Calculated properties

| Formula | Symmetry | Case | Theory | Remark | Result | lab value |
|---|---|---|---|---|---|---|
| ordered Ga₀.₇₅Al₀.₂₅N | P4̄3m, #215 | - | DFT (PBE) | - | cell volume per atom 11.5 Å^3/atom | - |
| nickel tin selenide NiSnSe | P2₁3, #198 | - | MACE-MPA-0 (machine-learned potential) | - | softest optical mode frequency at q = 0 (negative if unstable) 74.54 cm^-1 | - |
| 1T-hafnium(IV) sulfide | - | strained +2.25% in shear between [11̄00] and [0001] | DFT-LDA | - | strain energy per atom 0.400 meV per atom; shear stress 0.267 GPa | - |
| ordered In₀.₇₅Ga₀.₂₅Te | I422, #97 | under biaxial strain of +3% in the (001) plane | DFT-LDA | - | strain energy per atom 8.324 meV per atom; direction-averaged in-plane stress σ_ip (positive for tension) 1.492 GPa | - |
| Co5CdO8 | F-43m | - | PBE+U | - | magnetic moment 0.21 Bohr magnetons per atom | - |
| FePdAs₂Se₂ | P2₁, #4 | at 5 gigapascals | DFT-LDA | - | cell volume per atom 16.2 Å^3/atom | - |
| calcium zinc antimonide Ca₃Zn₄Sb₄ | Immm, #71 | - | PET-OMAD-S (machine-learned potential) | - | cell volume per atom 23.7 Å^3/atom | - |
| ordered In₀.₅Ga₀.₅Se₀.₅Te₀.₅ | P6₃mc, #186 | - | PBE+D3 | - | calculated E_g 0.16 eV | - |
| lead titanium ruthenium oxide Pb₂TiRuO₆ | P4/mmm, #123 | - | TPSS | - | magnetic moment 0.14 Bohr magnetons per atom | - |
| Sn₃Ge₄SeTe₆ | Cm, #8 | under biaxial strain of -3% in the (001) plane | hybrid DFT (HSE06) | - | calculated E_g 0.21 eV | - |
| Co-Fe compound CoFe | Pm3̄m, #221 | - | RPBE | doubtful: the cells may differ in a second way, such as a distortion that only some of them made, so their differences needn't come from the stated change | magnetic moment 2.26 Bohr magnetons per atom | saturation moment per atom 2.35 μB (CsCl type (B2), atomically ordered) |
| Sr2ZrSnO6 | P4mm | - | DFT (PBEsol) | - | formation enthalpy -2.83 eV/atom | - |
| InGaSb2 | P3m1 | -1.5% uniaxial strain along [0001] | DFT (PBEsol) | - | mean transverse strain ε_trans 0.321 % | - |
| ScYSi₂O₇ | C2, #5 | at the lattice parameters of ScInSi₂O₇ | DFT (PBEsol) | doubtful | directionally averaged hole effective mass (harmonic mean) 2.908 m_e | - |
| body-centered cubic elemental lead | - | - | optB86b-vdW | - | cell volume per atom 30.8 Å^3/atom | Pb (Fm-3m): volume 30.32 Å³/atom (diffraction) |
| Fe-Co-Pt compound FeCo₂Pt | Cm, #8 | uniaxial strain ε = -1.5% along [001] | DFT (PBE) | - | cell parameter a 8.982 Å; lattice constant b 5.304 Å; c-axis length 6.261 Å; crystallographic density D_x 12.32 g/cm³; mean nearest-neighbour (NN) spacing 2.513 Å; minimum first-shell distance around Co 2.467 Å | - |
| Co-Cu compound CoCu | P6̄m2, #187 | - | EAM (force field) | - | K_0 141 GPa | - |
| tantalum(IV) selenide (TaSe₂) | R3̄m, #166 | - | vdW-DF2 | - | near-Fermi-level density of states (DOS, window half-width ≈ 0.2 eV) 0.698 states/eV per atom; mean Fermi velocity ⟨v_F⟩ 3.881 10⁵ m/s | - |
| α-molybdenum digermanide | - | under biaxial strain of +3% in the (001) plane | DFT (PBEsol) | - | cell volume per atom 16.2 Å^3/atom | unstrained MoGe2 (Pnma): volume 15.65 Å³/atom (diffraction) |
| Ge2SiN4 | I-42d | +3% uniaxial strain along [100] | MACE-MPA-0+D3(BJ) (machine-learned potential) | - | cell volume per atom 11.0 Å^3/atom | - |
| copper antimony diselenide (CuSbSe₂) | R3m, #160 | - | MACE-MPA-0 (machine-learned potential) | - | formation enthalpy -0.05 eV/atom | CuSbSe2 (Pnma): formation enthalpy -98.4 kJ/mol (at 298 K, by electromotive force measurements) |
| ordered In₀.₇₅Sc₀.₂₅N | Pc, #7 | - | DFT (PBE) | - | calculated E_g^dir 0.869 eV | - |
| lithium zinc chloride Li₆ZnCl₈ | Fm3̄m, #225 | - | MACE-MPA-0 (machine-learned potential) | - | longitudinal sound speed in the polycrystalline material 4.859 km/s; polycrystalline transverse sound velocity 2.738 km/s; θ_D^el 342.8 K | - |
| carborundum (SiC) | P3m1, #156 | +2.4% biaxial (101̄0) strain at constant perpendicular cell length | GFN1-xTB (tight binding) | - | calculated E_g 2.12 eV | unstrained SiC (6H, P63mc): band gap 2.86 eV (300 K) |